Calculated properties

F₃Ga₂In₂N₃ (space group R3, rhombohedral) / PET-MAD-S 1.6 (machine-learned potential) / elastic constant C44: 23.95 GPa / isotropic Poisson ratio (VRH): 0.288 / polycrystalline longitudinal sound velocity: 5.233 km/s / aggregate shear-wave velocity VS: 2.854 km/s / θD from the mean sound velocity: 396.9 K
Al₅GaN₃P₃ (space group P3m1, trigonal) / DFT-PBEsol / elastic constant C44: 51.27 GPa / isotropic Poisson ratio (VRH): 0.289 / calculated Vickers hardness (empirical relation): 8.704 GPa / polycrystalline longitudinal sound velocity: 7.846 km/s / aggregate shear-wave velocity VS: 4.277 km/s / θD from the mean sound velocity: 577.0 K
Au₂O₄SnSr (space group P3̄m1, trigonal) / MACE-MPA-0 (machine-learned potential) / elastic constant C44: 12.83 GPa
CdTi2SnO6 (space group R3) / SevenNet-0 (machine-learned potential) / elastic constant C44: 21.65 GPa
AsCuNa (space group P6₃/mmc, hexagonal) / PET-MAD-S 1.6 (machine-learned potential) / elastic constant C44: 13.16 GPa / isotropic Poisson ratio (VRH): 0.332 / polycrystalline longitudinal sound velocity: 3.971 km/s / aggregate shear-wave velocity VS: 1.991 km/s / θD from the mean sound velocity: 242.8 K
ordered W₀.₅Mo₀.₅Se₁.₂₅Te₀.₇₅ (space group P3m1, trigonal) / PET-OMat-S+D3(BJ) (machine-learned potential) / elastic constant C44: 18.73 GPa / isotropic Poisson ratio (VRH): 0.243
AsBiSTe₂ (space group R3m, rhombohedral) / DFT (LDA) / elastic constant C44: 25.23 GPa / isotropic Poisson ratio (VRH): 0.241
B2 AgMg / DFT-PBEsol / elastic constant C44: 56.48 GPa / isotropic Poisson ratio (VRH): 0.318 / polycrystalline longitudinal sound velocity: 4.291 km/s / aggregate shear-wave velocity VS: 2.217 km/s / θD from the mean sound velocity: 283.8 K [experimental value: C44 = 48 GPa (B2, single crystal, 298 K)]
Co₃GeRuSi₃ (space group R3, rhombohedral) / PET-OMat-S (machine-learned potential) / elastic constant C44: 96.09 GPa / isotropic Poisson ratio (VRH): 0.293 / polycrystalline longitudinal sound velocity: 6.513 km/s / aggregate shear-wave velocity VS: 3.525 km/s / θD from the mean sound velocity: 513.2 K
CrCu₂S₄Sn (space group I4̄2m, tetragonal) / MACE-MPA-0 (machine-learned potential) (remark: doubtful: it relaxed to a cell whose proportions differ from the given one's by over 8%) / elastic constant C44: 12.46 GPa / isotropic Poisson ratio (VRH): 0.412 / polycrystalline longitudinal sound velocity: 4.203 km/s / aggregate shear-wave velocity VS: 1.628 km/s / θD from the mean sound velocity: 200.7 K
Hf₄N₅Nb (space group I4/mmm, tetragonal) / PET-MAD-S 1.6 (machine-learned potential) / elastic constant C44: 55.39 GPa / isotropic Poisson ratio (VRH): 0.301 / polycrystalline longitudinal sound velocity: 5.424 km/s / aggregate shear-wave velocity VS: 2.892 km/s / θD from the mean sound velocity: 426.2 K
cupric oxide (space group P6₃mc, hexagonal) / SevenNet-0 (machine-learned potential) / elastic constant C44: 14.13 GPa / isotropic Poisson ratio (VRH): 0.436 / polycrystalline longitudinal sound velocity: 5.086 km/s / aggregate shear-wave velocity VS: 1.712 km/s / θD from the mean sound velocity: 255.9 K [experimental value: CuO (C2/c): Poisson's ratio = 0.31 (polycrystal, measured elastic data extrapolated to full density), Debye temperature = 390 K (calorimetric, low-temperature heat capacity)]
HfN₃Ti₂ (space group I4/mmm, tetragonal) / SevenNet-0 (machine-learned potential) / elastic constant C44: 79.90 GPa / isotropic Poisson ratio (VRH): 0.313 / polycrystalline longitudinal sound velocity: 7.344 km/s / aggregate shear-wave velocity VS: 3.828 km/s / θD from the mean sound velocity: 583.5 K
ordered Sc₀.₅Al₀.₅N (space group P4/mmm, tetragonal) / MACE-MPA-0 (machine-learned potential) / elastic constant C44: 177.9 GPa / isotropic Poisson ratio (VRH): 0.223 / polycrystalline longitudinal sound velocity: 10.28 km/s / aggregate shear-wave velocity VS: 6.135 km/s / θD from the mean sound velocity: 931.0 K
AlAs₂BiGa₂ (space group I4̄m2, tetragonal) / PBE+D3 (remark: doubtful) / elastic constant C44: 41.84 GPa / isotropic Poisson ratio (VRH): 0.262 / polycrystalline longitudinal sound velocity: 4.185 km/s / aggregate shear-wave velocity VS: 2.377 km/s / θD from the mean sound velocity: 264.8 K
niobium / rev-vdW-DF2 / elastic constant C44: 13.83 GPa / isotropic Poisson ratio (VRH): 0.431 / polycrystalline longitudinal sound velocity: 4.968 km/s / aggregate shear-wave velocity VS: 1.734 km/s / θD from the mean sound velocity: 223.9 K [experimental value: C44 = 28.7 GPa (bcc, 298 K), Poisson's ratio = 0.38 (bcc, 293 K), longitudinal speed of sound = 4.92 km/s (polycrystal, 293 K), transverse speed of sound = 2.1 km/s (polycrystal, 293 K), Debye temperature = 275 K (bcc, 298 K)]
rock-salt hafnium nitride / SCAN / elastic constant C44: 122.1 GPa / isotropic Poisson ratio (VRH): 0.262 / polycrystalline longitudinal sound velocity: 6.039 km/s / aggregate shear-wave velocity VS: 3.431 km/s / θD from the mean sound velocity: 505.3 K [experimental value: C44 = 150 GPa (295 K, neutron scattering), Poisson's ratio = 0.25 (cubic), Debye temperature = 291 K (NaCl type, 298 K, diffraction, X-ray Debye-Waller factors)]
AsMgPZn₂ (space group P3m1, trigonal) / DFT-PBEsol / elastic constant C44: 27.72 GPa
Na4AgTl3 (space group P-4m2) / PET-OMAD-S (machine-learned potential) / elastic constant C44: 19.68 GPa
iridium / DFT-PBEsol / elastic constant C44: 282.4 GPa / isotropic Poisson ratio (VRH): 0.243 / polycrystalline longitudinal sound velocity: 5.614 km/s / aggregate shear-wave velocity VS: 3.271 km/s / θD from the mean sound velocity: 447.3 K [experimental value: C44 = 270 GPa (0 K), Poisson's ratio = 0.26, longitudinal speed of sound = 5.444 km/s (298 K, quasi-isotropic), transverse speed of sound = 3050 m/s (fcc), Debye temperature = 420 K (cubic)]
ordered Zn₀.₅Hg₀.₅Se₀.₅Te₀.₅ (space group P3m1, trigonal) / DFT-PBE / elastic constant C44: 14.37 GPa / isotropic Poisson ratio (VRH): 0.326 / polycrystalline longitudinal sound velocity: 3.191 km/s / aggregate shear-wave velocity VS: 1.621 km/s / θD from the mean sound velocity: 173.4 K
ordered Sn₁.₅Ge₀.₅C (space group I4̄m2, tetragonal) / PET-MAD-S 1.6 (machine-learned potential) / elastic constant C44: 53.54 GPa
C₈HfSi₇ (space group P3m1, trigonal) / GFN1-xTB (tight binding) / elastic constant C44: -6.94 GPa
CNbSiV (space group P4/mmm, tetragonal) / MACE-MPA-0 (machine-learned potential) / elastic constant C44: 34.98 GPa / isotropic Poisson ratio (VRH): 0.297 / polycrystalline longitudinal sound velocity: 6.890 km/s / aggregate shear-wave velocity VS: 3.701 km/s / θD from the mean sound velocity: 528.6 K
ordered GaTe₀.₅Se₀.₅ (space group P3m1, trigonal) / MACE-MPA-0+D3(BJ) (machine-learned potential) / elastic constant C44: 13.95 GPa
Be₅Sc (space group P6/mmm, hexagonal) / PET-OMAD-S (machine-learned potential) / elastic constant C44: 131.6 GPa / isotropic Poisson ratio (VRH): 0.138 / polycrystalline longitudinal sound velocity: 9.752 km/s / aggregate shear-wave velocity VS: 6.320 km/s / θD from the mean sound velocity: 950.2 K
NiCu2Al (space group R3m) / MACE-MPA-0 (machine-learned potential) / elastic constant C44: 54.84 GPa / isotropic Poisson ratio (VRH): 0.328 / polycrystalline longitudinal sound velocity: 5.323 km/s / aggregate shear-wave velocity VS: 2.695 km/s / θD from the mean sound velocity: 389.4 K
C₃Hf₂V (space group I4/mmm, tetragonal) / PET-OMat-S (machine-learned potential) / elastic constant C44: 154.3 GPa
bcc tantalum / SCAN / elastic constant C44: 59.86 GPa [experimental value: C44 = 82.55 GPa (cubic, single crystal, 298 K)]
zinc tin nitride (space group R3m, rhombohedral) / PBE+D3(BJ) / elastic constant C44: 51.03 GPa
InGa2P3 (space group P63mc) / GFN1-xTB (tight binding) / elastic constant C44: 28.57 GPa / isotropic Poisson ratio (VRH): 0.291 / calculated Vickers hardness (empirical relation): 5.291 GPa / polycrystalline longitudinal sound velocity: 5.392 km/s / aggregate shear-wave velocity VS: 2.925 km/s / θD from the mean sound velocity: 339.4 K
Co₆Ge₂HfNbTa₂ (space group P3m1, trigonal) / MACE-MPA-0 (machine-learned potential) / elastic constant C44: 64.64 GPa